DFT results

| Formula | Symmetry | System | Method | Remark | Computed band-gap energy [eV] | measured |
|---|---|---|---|---|---|---|
| anatase-type zirconium dioxide (110) surface | - | 7.1 Å film | HSE06@PBE | - | 5.19 | bulk ZrO2 (phase not stated): band gap = 6.0 eV (298 K) |
| Cd₂Hg₂ZnS₅ | I4̄m2 | - | HSEsol | - | 1.38 | - |
| Rb₂Li₂Zn₂Te₃S | C2 | - | PBE0 | - | 3.01 | - |
| B1 yttrium bismuthide | - | - | HSE06 hybrid DFT | - | 0.00 | band gap = 0 eV (metallic, no gap) |
| ZrTiC₂ (112̄0) surface | R3̄m | 8.0 Å film | HSE06 hybrid DFT | - | 0.00 | - |
| Ta8Ir | I4/mmm | (110) surface, 13.7 Å film | HSE12s | - | 0.00 | - |
| MgGa₂ (0001) surface | P6₃/mmc | 3.4 Å film | r2SCAN meta-GGA | - | 0.00 | - |
| BaAg4Sb2 | P42/mnm | (100) surface, 12.7 Å film | HSEsol | - | 0.00 | - |
| RaAg₂SiSe₄ (001) surface | I222 | 12.5 Å film | HSE06 hybrid DFT | - | 1.92 | - |
| HfTa5Mo4 | P4/mmm | - | DFT (PBEsol) | - | 0.00 | - |
| La5Ag4Sn | P4/mmm | (110) surface, 10.5 Å film | r2SCAN meta-GGA | - | 0.00 | - |
| K2MnGeF6 | R-3 | (10-10) surface, 3.5 Å film | HSE12 | - | 5.19 | - |
| KAuCl₄ (potassium tetrachloroaurate(III)) | P2₁/c | (001) surface plane, 6.0 Å film | DFT (PBEsol) | - | 1.69 | - |
| Ge₃As₂Sb | C2/m | - | PBEsol+D3(BJ) | doubtful: the gap is so narrow that the bands may be crossed or inverted | 0.10 | - |
| TaV5N10 | Cm | - | DFT (PBEsol) | - | 0.19 | - |
| Ge₃Si | I4̄2d | - | HSE06 hybrid DFT | - | 1.06 | - |
| ScNbSi (100) surface | P4/nmm | 5.8 Å film | r2SCAN meta-GGA | - | 0.00 | - |
| Mg₂Cd₂HgTe₅ | Imm2 | - | HSE06 hybrid DFT | - | 1.79 | - |
| Ge₃SSeTe (010) surface | Cm | 5.9 Å film | HSE06 hybrid DFT | - | 0.86 | - |
| Ta₂WAl (110) surface | P4/mmm | 7.0 Å film | HSE06 hybrid DFT | - | 0.00 | - |
| stishovite (SiO2) | P42/mnm | - | QSGW | - | 9.69 | optical gap = 8.75 eV (single crystal, 290 K, optical absorption threshold) |
| RhPtCu₂ (112̄0) surface | R3m | 8.0 Å film | HSE06 hybrid DFT | - | 0.00 | - |
| Mn₅Ga₆ | Immm | - | r²SCAN+rVV10 | - | 0.00 | - |
| Sr₃CaS₄ (110) surface | P4/mmm | 8.8 Å film | r²SCAN+D3(BJ)-ATM | - | 2.99 | - |
| Ti₃Ru₂Sn₃ | P6̄2m | - | r2SCAN meta-GGA | - | 0.00 | - |
| PtNi₂CuAl₄ (110) surface | P4mm | 10.3 Å film | HSE03 | - | 0.00 | - |
| MgLa₂SnO₆ (112̄0) surface | R3̄ | 5.7 Å film | HSE06 hybrid DFT | - | 4.31 | - |
| Rb₂PuCl₆ | P3̄m1 | - | r2SCAN meta-GGA | - | 0.80 | - |
| Fe₄PdPt₄ | I4/mmm | - | r2SCAN meta-GGA | - | 0.00 | - |
| TiPdSi | Pnma | - | r2SCAN meta-GGA | - | 0.00 | - |
| Rh₃Sn₄ (101̄1) surface | R3̄m | 3.5 Å film | HSE06 hybrid DFT | - | 0.00 | - |
| HfZr₂Ru₃ | P3̄m1 | - | HISS | - | 0.00 | - |